r2SCAN gives 3R-AgInO2 a calculated bandgap energy of 0.70 eV. When it is measured, the band gap is 2.0 eV.
vdW-DF-cx gives MoO2I2 in C2/c (at 6 GPa) an atomic volume of 21.8 Å^3/atom.
PBEsol predicts that TiHfTaGe6 in P2, no. 3 (at 3 GPa) has a DOS within ~0.2 eV of E_F of 0.294 states/eV per atom.
rVV10 predicts that AsF3 in Pna21 (at 3 GPa) has a lowest q = 0 optical phonon frequency ν_opt (minus sign if imaginary) of 45.75 cm⁻¹.
HSE06 predicts that ZrPtO4 in I41md, no. 109 has a calculated bandgap energy of 2.79 eV.
r2SCAN predicts that In2SnSe in I-42d, no. 122 (remark: without LO-TO splitting) has a maximum zone-center phonon frequency (no LO-TO splitting) of 195 cm⁻¹.
optB88-vdW gives MoZn3 in Pm-3m, no. 221 an atomic volume of 14.1 Å^3/atom.
HSE12s predicts that Ti3Rh in Fm-3m (remark: not the ground state) has a spin polarisation in the vicinity of the Fermi level of -29.36 %, an isotropic shear modulus μ (Hill approximation) of 83.36 GPa, a Hill-averaged Young's modulus of 212.7 GPa, a stiffness matrix element C11 of 298.7 GPa, a stiffness matrix element C12 of 87.51 GPa and a stiffness matrix element C44 of 71.13 GPa.
optPBE-vdW predicts that GaAl2As3 in I-4m2, no. 119 (+2% uniaxial strain along [001]) has an elastic strain energy of 2.130 meV atom⁻¹ and a longitudinal stress in uniaxial tension (+) or compression (−) of 1.493 GPa.
HSE06 predicts that Pb2SnSTe2 in P3m1 (at 1.5 GPa) has a calculated minimum direct band gap of 0.661 eV.
PET-OMat-S (machine-learned potential) gives LaTaN2Te in P4mm, no. 99 a formation energy per atom of -1.25 eV/atom.
PET-OMAD-S+D3(BJ) (machine-learned potential) gives CsMgAgS2 in Cmme, no. 67 (-3% biaxial strain in the (010) plane) (remark: without LO-TO splitting) a maximum zone-center phonon frequency (no LO-TO splitting) of 422 cm⁻¹.
r2SCAN-L predicts that white tin (Sn) (-1% uniaxial strain along [001]) has an atomic volume of 28.0 Å^3/atom. When unstrained Sn (I41/amd) is measured, the volume is 27.05 Å³/atom (diffraction).
PBEsol gives AlIn3N2PAs in P1, no. 1 (-1% uniaxial strain along [001]) a lowest q = 0 optical phonon frequency ν_opt (minus sign if imaginary) of 75.10 cm⁻¹.
r2SCAN predicts that LiGaO2 in I-42d, no. 122 has a formation energy per atom of -2.24 eV/atom.
EAM (force field) gives FeNi2Ag in R-3m, no. 166 a lowest q = 0 optical phonon frequency ν_opt (minus sign if imaginary) of 55.03 cm⁻¹.